Calculated properties

1. orthorhombic Ti₅Si₄ in Pnma: DFT (r2SCAN) modulus of rigidity 101.4 GPa, Young's modulus E 248 GPa [experiment: Ti5Si4 (P41212): Young's modulus 241 GPa (polycrystal, nanoindentation at 50 mN)]